Q: What does DFT-PBEsol give for fluorite-type PtGa2 (Fm-3m) (-1% biaxial strain in the (110) plane)?
A: The volume is 17.2 Å³/atom.
When unstrained PtGa2 (Fm-3m) is measured, the volume is 17.21 Å³/atom (diffraction).

Task: estimate the HSEsol result for Sc2GaN3 (Immm).
Answer: theoretical Eg^dir 2.808 eV

Q: What does DFT-PBEsol give for B2 CoAl (Pm-3m) (-2% uniaxial strain along [001])?
A: The volume is 11.1 Å³/atom.

Q: What does DFT-PBEsol give for cubic ReO3 (at 5 GPa)?
A: The lowest zone-center optical phonon frequency (negative if imaginary) is 370.1 cm⁻¹.

Q: What does DFT-PBEsol give for rock-salt TaC (+0.5% biaxial strain in the (001) plane)?
A: The density ρ is 14.52 g/cc, the mean nearest-neighbor separation is 2.217 angstrom, the shortest bond length from Ta to its first coordination sphere is 2.217 angstrom, the d_max from Ta to its first coordination shell is 2.231 angstrom and the out-of-plane strain ε⊥ for the (001) orientation is -0.126 %.
Experimentally, unstrained TaC (cubic, Fm-3m) has a density of 14.5 g/cm³ (293 K).

Q: What does GW (G0W0 from PBE) give for AlBN2 (R3m) (-2% biaxial strain in the (11-20) plane)?
A: The theoretical band gap is 4.55 eV.

Task: estimate the r2SCAN+rVV10 result for α-Sn.
Answer: volume 34.9 Å³/atom
As measured, it has a volume of 34.19 Å³/atom (diffraction).

Task: estimate the PET-OMAD-S (machine-learned potential) result for perovskite Ti3AlC (-1.5% biaxial strain in the (001) plane).
Answer: E_strained − E_unstrained 7.257 meV per atom and average of the two in-plane principal stresses (tension taken as positive) -5.598 GPa

Q: What does optB88-vdW give for fcc Ir (Fm-3m) (+3% biaxial strain in the (001) plane, other dimensions held)?
A: The basal-plane ρλ is 3.748 10⁻¹⁶ Ω m², the ρ0λ along c is 4.009 10⁻¹⁶ Ω m², the E_strained − E_unstrained is 57.33 meV per atom and the average of the two in-plane principal stresses (tension taken as positive) is 19.28 GPa.

Q: What does DFT (r2SCAN) give for C15 ZrMo2 (Fd-3m) (+2.4% biaxial strain in the (001) plane)?
A: The e-ph resistivity at room temperature (I ∥ ab) is 13.97 uOhm cm, the ρph(300 K) along c is 14.24 uOhm cm, the dimensionless electron–phonon coupling λel-ph is 0.297 and the electronic MFP λe (T = 300 K) is 9.480 nm.

Task: estimate the PBE0 result for cubic BAs (+1.6% biaxial strain in the (111) plane, other dimensions held).
Answer: theoretical band gap 2.49 eV
In experiments on unstrained BAs (zincblende, F-43m), the band gap is 1.82 eV.

Task: estimate the DFT (r2SCAN) result for C15 TaV2 (at 4 GPa) (remark: doubtful).
Answer: resistivity ρ at 300 K 105.6 uOhm cm

Q: What does DFT-PBEsol give for A15 Ta3Au?
A: The lowest zone-center optical phonon frequency (negative if imaginary) is 77.72 cm⁻¹.

Task: estimate the DFT (r2SCAN) result for Ba2N (R-3m) (+3% biaxial strain in the (0001) plane).
Answer: electronic DOS in a window of about ±0.2 eV centered on the Fermi energy 0.513 states/eV per atom, Fermi velocity averaged over the Fermi surface 3.176 10⁵ m/s, ħω_p (directional average) 2.123 eV, intraband plasma energy for polarisation parallel to the basal plane 2.558 eV, ħω_p,c 0.665 eV and ρ × λ (directional average) 37.11 10⁻¹⁶ Ω m²

Q: What does DFT-PBEsol give for OsO2 (P4_2/mnm) (at 2.5 GPa) (remark: without LO-TO splitting)?
A: The highest-frequency Γ mode without LO–TO splitting is 755 cm⁻¹.
In experiments on OsO2 (P42/mnm) at ambient pressure, the highest zone-centre phonon is 725 cm⁻¹ (single crystal, 295 K, Raman).

Task: estimate the DFT (r2SCAN) result for AlBP2 (P-4m2).
Answer: directionally averaged hole effective mass (harmonic mean) 0.318 mₑ

Q: What does DFT (LDA) give for tetragonal Pt2Si (at 2.5 GPa)?
A: The volume is 14.8 Å³/atom.
In the lab, Pt2Si (I4/mmm) at ambient pressure shows a volume of 15.49 Å³/atom (diffraction).

Task: estimate the DFT (LDA) result for HfPtSi (F-43m) (+2.4% biaxial strain in the (001) plane, other dimensions held).
Answer: theoretical Eg^dir 1.869 eV

Task: estimate the DFT (LDA) result for VFeBi (F-43m) (on the lattice of VFeSb).
Answer: max. atomic spin moment ms 0.000 Bohr magnetons

Task: estimate the DFT-PBEsol result for 2H-CuAlO2 (P6_3/mmc).
Answer: c33 587.2 GPa, c44 38.86 GPa, ν_VRH 0.304, polycrystalline longitudinal sound velocity 7.577 km s⁻¹, isotropic aggregate VS 4.023 km s⁻¹ and Debye temperature ΘD from the average sound velocity 623.2 K

Q: What does WC give for beta-Li3N (P6_3/mmc) (-1.5% uniaxial strain along [1-100])?
A: The E_strained − E_unstrained is 0.718 meV per atom and the axial stress under uniaxial loading (tensile positive) is -1.836 GPa.

Task: estimate the r2SCAN+D3(BJ) result for Mg2Si (Fm-3m) (-0.8% biaxial strain in the (001) plane).
Answer: E_strained − E_unstrained 1.308 meV per atom and average of the two in-plane principal stresses (tension taken as positive) -1.214 GPa

Q: What does DFT (r2SCAN) give for HfZrCAs (P4/mmm) (remark: without LO-TO splitting)?
A: The highest-frequency Γ mode without LO–TO splitting is 376 cm⁻¹.

Task: estimate the SCAN result for dolomite CaMgC2O6 (remark: doubtful).
Answer: directionally averaged hole effective mass (harmonic mean) 4.242 mₑ

Task: estimate the DFT-PBEsol result for B3N2P (I-4m2) (remark: without LO-TO splitting).
Answer: highest-frequency Γ mode without LO–TO splitting 1036 cm⁻¹

Q: What does DFT (r2SCAN) give for CuIr (P4/mmm)?
A: The c44 is 107.7 GPa, the ħω_p (directional average) is 7.614 eV, the intraband plasma energy for polarisation parallel to the basal plane is 8.232 eV, the ħω_p,c is 6.195 eV, the ρ × λ (directional average) is 4.412 10⁻¹⁶ Ω m² and the basal-plane ρλ is 4.009 10⁻¹⁶ Ω m².

Task: estimate the DFT-PBEsol result for Sr2ZnN2 (I4/mmm) (+1.5% biaxial strain in the (001) plane).
Answer: theoretical Eg^dir 0.805 eV

Q: What does DFT-PBEsol give for TiNbN2 (P-6m2)?
A: The Debye temperature ΘD from the average sound velocity is 794.5 K.

Q: What does DFT-PBEsol give for AlBNAs (R3m) (at 4 GPa)?
A: The volume is 12.1 Å³/atom.

Task: estimate the MACE-MPA-0 (machine-learned potential) result for VTaO4 (I-4m2) (remark: without LO-TO splitting).
Answer: highest-frequency Γ mode without LO–TO splitting 546 cm⁻¹

Q: What does DFT (r2SCAN) give for Zr2TaHfN4 (P-6m2) (on the lattice of Zr2TaNbN4)?
A: The theoretical band gap is 0.00 eV.

Task: estimate the DFT-PBEsol result for zinc-blende InP (F-43m).
Answer: polycrystalline shear modulus in the Voigt-Reuss-Hill approximation 31.99 GPa, modulus of elasticity (Hill average) 82.64 GPa, c11 93.25 GPa, c12 52.50 GPa, c44 43.30 GPa and ν_VRH 0.292
In the lab, InP (F-43m) shows a shear modulus of 34 GPa, a Young's modulus of 89 GPa, a C11 of 101.1 GPa, a C12 of 58 GPa (cubic, single crystal, 298 K), a C44 of 45.6 GPa (298 K) and a Poisson's ratio of 0.292 (isotropic average of measured elastic constants).